{"compound": "2H-GaSb", "method": "SevenNet-0 (machine-learned potential)", "V/N [Å3/atom]": 30.0}
{"compound": "CdHg3S2Se2", "space_group": "P3m1", "system": "at 8 GPa", "method": "Stillinger-Weber (force field)", "V/N [Å3/atom]": 23.6}
{"compound": "Ti3Nb2C2N3", "space_group": "Imm2", "system": "-1.5% biaxial strain in the (001) plane", "method": "MACE-MPA-0 (machine-learned potential)", "V/N [Å3/atom]": 10.1}
{"compound": "Be2C", "space_group": "Fm-3m", "system": "+2.4% biaxial strain in the (110) plane", "method": "GGA-PBEsol", "V/N [Å3/atom]": 7.0, "expt.": "unstrained Be2C (Fm-3m): volume = 6.77 Å³/atom (diffraction)"}
{"compound": "Cd3ZnTe4", "space_group": "Cm", "method": "bond-order (force field)", "V/N [Å3/atom]": 32.3}
{"compound": "Heusler MnNi2Sb", "method": "GGA-PBE", "V/N [Å3/atom]": 13.9, "expt.": "volume = 13.50 Å³/atom (diffraction)"}
{"compound": "InGa3TeSe3", "space_group": "P3m1", "method": "PBE+D3(BJ)", "V/N [Å3/atom]": 27.1}
{"compound": "cubic LaNiO3", "method": "r²SCAN", "V/N [Å3/atom]": 11.0, "expt.": "LaNiO3 (R-3c): volume = 11.25 Å³/atom (diffraction)"}